At the DFT-PBEsol level, zinc-blende germanium carbide (F-43m, No. 216) (-0.75% biaxial strain in the (110) plane) shows a theoretical direct band gap of 3.495 eV.

At the DFT-PBEsol level, cadmium metaphosphate (C2/m, No. 12) shows a theoretical direct band gap of 3.375 eV.

According to DFT (LDA), BiInScLaO6 (Pm, No. 6) has a theoretical direct band gap of 1.885 eV.

According to PBE0, MgZnO2 (Cm) (-3% uniaxial strain along [100]) has a theoretical direct band gap of 4.338 eV. When MgZnO2 (alloy, P63mc) is measured, the band gap is 4.5 eV (film).

At the GLLB-SC level, KNaS (Pnma) shows a theoretical direct band gap of 5.933 eV.

According to GW (G0W0@PBEsol), hexagonal La2O3 (P-3m1) (-2% uniaxial strain along [0001]) has a theoretical direct band gap of 5.529 eV. As measured, La2O3 (C-form, Ia-3) has an optical gap of 5.6 eV (film, onset of strong absorption, UV absorption edge).

At the DFT-HSE06 level, O3-lithium cobalt oxide shows a theoretical direct band gap of 4.307 eV.

According to HSE06@PBE, cadmium chloride (R-3m, No. 166) (+1% biaxial strain in the (0001) plane) has a theoretical direct band gap of 4.801 eV. Experimentally, unstrained CdCl2 (R-3m) has a band gap of 6.4 eV (single crystal, near-normal-incidence reflectance).

According to PBEsol+U, Ti2SnPb3O9 (Cmmm, No. 65) has a theoretical direct band gap of 2.542 eV.

At the HSE06@PBE level, BaSrHf2O6 (P4/mmm) (+1.6% biaxial strain in the (001) plane) shows a theoretical direct band gap of 5.550 eV.

According to DFT-HSE06, zinc-blende CdTe (F-43m) (+0.5% uniaxial strain along [001]) has a theoretical direct band gap of 1.156 eV. Measurements on unstrained CdTe (F-43m) find a band gap of 1.51 eV (single crystal, 300 K, optical absorption).

According to DFT-r2SCAN, CuPt-ordered In0.5Ga0.5P (R3m, No. 160) (at 1 GPa) has a theoretical direct band gap of 1.213 eV. In experiments on In0.5Ga0.5P (CuPt-ordered, R3m) at ambient pressure, the band gap is 1.85 eV (298 K, ordered alloy, smallest gap observed).

At the B3LYP level, strontium cerate (P3m1, No. 156) (+0.8% biaxial strain in the (0001) plane) shows a theoretical direct band gap of 3.715 eV.

According to vdW-DF-C09, Pb3AsPO8 (R3m, No. 160) has a theoretical direct band gap of 3.179 eV.

At the DFT-PBE level, zinc metasilicate (Cm, No. 8) shows a theoretical direct band gap of 0.802 eV.

According to PBE+D3, Ge3Si3N8 (P-6) (+1% biaxial strain in the (0001) plane) has a theoretical direct band gap of 2.828 eV.

At the GW (G0W0@PBE) level, Li3SrGaTe4 (P-43m) shows a theoretical direct band gap of 2.045 eV.

According to DFT-PBE, Al2InSc2N5 (R-3m, No. 166) has a theoretical direct band gap of 1.711 eV.

According to DFT-PBE, AlGaB2N4 (P3m1, No. 156) has a theoretical direct band gap of 2.968 eV.

According to DFT-HSE06, ordered WS1.5Se0.5 (P3m1, No. 156) has a theoretical direct band gap of 1.951 eV.

At the DFT-HSE06 level, a two-dimensional structure of antimony triiodide shows a theoretical direct band gap of 2.951 eV.

According to SCAN, hexagonal La2O2S (P-3m1) has a theoretical direct band gap of 3.674 eV.

At the PBE+D2 level, Ga2TeSe (R3m) shows a theoretical direct band gap of 0.278 eV. When GaTe0.5Se0.5 (alloy, monoclinic, C2/m) is measured, the band gap is 1.8 eV (nanostructure, photoluminescence).

According to DFT-PBE, GeSiO4 (P21) has a theoretical direct band gap of 4.228 eV.

At the GW (G0W0@PBE) level, zinc-blende cadmium sulfide (-1% uniaxial strain along [001]) shows a theoretical direct band gap of 1.904 eV. In the lab, unstrained CdS (sphalerite, F-43m) shows a band gap of 2.42 eV (298 K).

At the PW91 level, InGaN2 (P-4m2) shows a theoretical direct band gap of 0.448 eV. As measured, In0.5Ga0.5N (alloy, wurtzite, P63mc) has a band gap of 1.75 eV (film, 295 K, optical absorption).

At the DFT-r2SCAN level, InF3 (R-3c) shows a theoretical direct band gap of 5.183 eV. In the lab, InF3 (R-3c) shows a band gap of 8.2 eV.

According to HSE06@PBE, HfSiC2 (R3m, No. 160) (-2% biaxial strain in the (0001) plane) has a theoretical direct band gap of 2.029 eV.

At the revPBE level, a sheet of TlGaTe2 (+0.75% uniaxial strain in its plane, at right angles to a shortest lattice vector) shows a theoretical direct band gap of 0.687 eV.

At the DFT-PBE level, magnesium metagermanate (I4/mcm, No. 140) (at 5 GPa) shows a theoretical direct band gap of 2.520 eV. Experimentally, MgGeO3 (Pbca) at ambient pressure has an optical gap of 5.68 eV (polycrystal, 295 K, diffuse reflectance).

According to DFT-r2SCAN, TaBiSr2O6 (Amm2, No. 38) has a theoretical direct band gap of 1.847 eV.

At the PBE0@PBE level, ordered MgS0.5Te0.5 (P3m1, No. 156) shows a theoretical direct band gap of 3.039 eV.